Calculated properties

formula	symmetry	system	method	remark	result	experiment
MgHg3O4	P-4m2	-	PET-OMAD-S (machine-learned potential)	without LO-TO splitting	ω$_{max}$(Γ) 529 1/cm	-
Ba2PdCuP2	P-6m2	-	r2SCAN	-	resistivity ρ at 300 K 32.3 μΩ·cm	-
orthorhombic ZnSb$_2$	Pna2$_1$, no. 33	-	LDA	-	heat of formation 0.01 eV per atom	-
tetragonal In$_4$AsPSb$_2$	I$\bar{4}$, no. 82	-	MACE-MPA-0+D3(BJ) (machine-learned potential)	-	lowest optical phonon frequency at Γ (imaginary shown as negative) 41.37 1/cm	-
orthorhombic In$_3$AlAs$_2$Sb$_2$	Cmm2, no. 35	-1% uniaxial deformation along [010]	HSE06	-	first-shell As bond distance (max.) 2.682 Å; mean transverse normal strain 0.262 %	-
monoclinic Ca$_2$HfZrSbP$_3$	Pm, no. 6	+1% (001) biaxial strain, out-of-plane dimension fixed	HSE06	-	calculated band gap E$_g$ 0.00 eV	-
TiNbGaAl	Pmmm	-	HSE06	-	calculated band gap E$_g$ 0.00 eV	-
rhombohedral KAuICl	R3m, no. 160	-	GW (G0W0 from HSE06)	-	calculated smallest direct gap 6.413 eV	-
ilmenite-type ZnGeO$_3$	-	(0001) plane strained biaxially by -2.4%	LDA	-	calculated band gap E$_g$ 2.68 eV	-
cubic SrScIr$_4$	F$\bar{4}$3m, no. 216	same cell size and shape as SrYIr$_4$	HSE06	-	electronic DOS in a window of about ±0.2 eV centered on the Fermi energy 0.695 states/eV per atom	-
trigonal HfV$_2$S$_6$	P$\bar{3}$1m, no. 162	-	rVV10	-	electronic DOS in a window of about ±0.2 eV centered on the Fermi energy 0.572 states/eV per atom; spin polarisation near the Fermi level 92.56 %; max. atomic spin moment m$_s$ 1.018 μB	-
orthorhombic PbGe$_3$Si$_6$	Imm2, no. 44	-	PBEsol	-	heat of formation 0.12 eV per atom	-
orthorhombic TaZr$_2$MoP$_4$	Pmm2, no. 25	same cell size and shape as TaNb$_2$MoP$_4$	PBEsol	-	resistivity ρ at 300 K 89.3 μΩ·cm	-
tetragonal CaCuBN	P4/nmm, no. 129	-	PET-OMAD-S (machine-learned potential)	without LO-TO splitting	ω$_{max}$(Γ) 1339 1/cm	-
GaAlN2	P4/mmm	-	PBEsol on HSE06 bands with spin–orbit coupling	-	electron mobility averaged over all directions at 300 K 1019 cm²/(V s); μ$_n$ (⊥ c, T = 300 K) 929.8 cm²/(V s); c-axis electron mobility μ$_n$ (300 K) 1197 cm²/(V s)	Al0.5Ga0.5N (alloy, P63mc): electron mobility = 33.6 cm²/(V s) (film, doped, 1.4e+18 carriers per cm³, 295 K, Hall mobility, van der Pauw Hall effect), electron mobility = 74 cm²/(V s) (film, 4.4e+18 carriers per cm³, n-type, Si-In co-doped)
rhombohedral CdCu$_3$O$_4$	R3m, no. 160	-	r2SCAN	-	heat of formation -0.62 eV per atom	-